Calculations on Ag₄CrFe₃O₈ in C2/m, #12 with DFT (r2SCAN) yield a net spin moment of 0.12 μ_B/atom.
With DFT-PBEsol, we obtain for CoMnNi₂ in F4̄3m, #216 a net spin moment of 1.38 μ_B/atom.
With HSEsol, we obtain for O₄TiV in Pmc2₁, #26 a net spin moment of 0.17 μ_B/atom.
Calculations on Ca₄Cr₃O₁₀ in I4/mmm, #139 with DFT (r2SCAN) yield a net spin moment of 0.35 μ_B/atom.
With DFT (r2SCAN), we obtain for NaMn2Ga3O8 in Pmna a net spin moment of 0.00 μ_B/atom.
Calculations on MnRhSb₆ in C2/m, #12 with DFT-PBE yield a net spin moment of 0.25 μ_B/atom.
Calculations on CoO₇Sr₃V in Aea2, #41 with DFT (r2SCAN) yield a net spin moment of 0.00 μ_B/atom.
With r²SCAN+rVV10, we obtain for Ta5V5N12 in P321 a net spin moment of 0.10 μ_B/atom.
Calculations on B₂Cr₂Rh in Pnnm, #58 with DFT-PBE yield a net spin moment of 0.00 μ_B/atom.
Calculations on EuSrAsI in R3m with WC yield a net spin moment of 1.75 μ_B/atom.
With DFT (LDA), we obtain for a sheet of FeBr2 (+4% biaxial strain in its plane) a net spin moment of 1.33 μ_B/atom.
With DFT-PBEsol, we obtain for HfO₈Ti₂W in Imm2, #44 (-1.6% [010] uniaxial strain) a net spin moment of 0.14 μ_B/atom.
With DFT-PBEsol, we obtain for CoNiPt in P3m1, #156 a net spin moment of 0.91 μ_B/atom.
With LDA+U, we obtain for Cl₄CoLi₂ in Cmmm, #65 (+1.6% strain along the [100] axis, no transverse cell relaxation) a net spin moment of 0.43 μ_B/atom. Experiment gives unstrained Cl4CoLi2 (Cmmm) a saturation moment per atom of 0.34 μB (powder, in a saturating field, 2.5 K, SQUID magnetisation at 70 kOe).
With SCAN, we obtain for NiPt in R3̄m, #166 a net spin moment of 0.58 μ_B/atom. Measurements on Ni0.5Pt0.5 (alloy, Fm-3m) find a saturation moment per atom of 0.22 μB (average moment per atom).
Calculations on AgRu in P6̄m2, #187 with revPBE yield a net spin moment of 0.57 μ_B/atom.
Calculations on BaEuNi₄P₄ in C2/m, #12 (+2.4% (100) biaxial strain) with DFT-PBEsol yield a net spin moment of 0.70 μ_B/atom.
Calculations on alpha-MnS in Fm-3m (+2.4% biaxial strain in the (001) plane) with SCAN (remark: not the ground state) yield a net spin moment of 2.47 μ_B/atom.
With DFT-PBEsol, we obtain for CoPd in P6̄m2, #187 a net spin moment of 1.10 μ_B/atom. Measurements on CoPd (phase not stated) find a saturation moment per atom of 1.16 μB.
With DFT-PBEsol, we obtain for Fe₄GdSc in F4̄3m, #216 (external pressure of 3 GPa) (remark: not the ground state) a net spin moment of 2.06 μ_B/atom.
Calculations on CrN₃NbTi in P3̄m1, #164 (P3̄m1-ordered, unlike-pair fraction 33%) with DFT-PBEsol (remark: doubtful) yield a net spin moment of 0.37 μ_B/atom.
With DFT-PBEsol, we obtain for BrMn₂P in Cm, #8 (+2% strain along the [100] axis, no transverse cell relaxation) a net spin moment of 0.00 μ_B/atom.
With PBE+U, we obtain for Bi2RuFeO6 in R3 (+1% biaxial strain in the (0001) plane) a net spin moment of 0.60 μ_B/atom.
Calculations on cubic perovskite strontium cobaltate in Pm3̄m, #221 with DFT-PBEsol yield a net spin moment of 0.49 μ_B/atom. When it is measured, the net moment is 0.5 μB/atom (on a bulk sample).
Calculations on Cr₂Ga₂In₂O₉ in Pbam, #55 with DFT (r2SCAN) yield a net spin moment of 0.40 μ_B/atom.
Calculations on barium monoferrite (BaFe₂S₄) (+2% [100] uniaxial strain) with PBE+U yield a net spin moment of 0.00 μ_B/atom.
Calculations on Al₂BiO₆Ti in R3, #146 (cell parameters taken from TiBiFe₂O₆) with revPBE yield a net spin moment of 0.10 μ_B/atom.
Calculations on Ni in Fm-3m with rSCAN yield a net spin moment of 0.71 μ_B/atom. In experiments on it, the saturation moment per atom is 0.616 μB (extrapolated to 0 K).
With DFT-PBEsol, we obtain for Hg₂LuMn in P4/mmm, #123 (-1% (100) biaxial strain) a net spin moment of 0.00 μ_B/atom.
Calculations on MgTi in P4/mmm, #123 with r²SCAN+rVV10 yield a net spin moment of 0.59 μ_B/atom.
With DFT-PBE, we obtain for HfVN2 in P4/mmm (on the lattice of HfNbN2) a net spin moment of 0.41 μ_B/atom.
With DFT (LDA), we obtain for TiYLu2O6 in R32 a net spin moment of 0.10 μ_B/atom.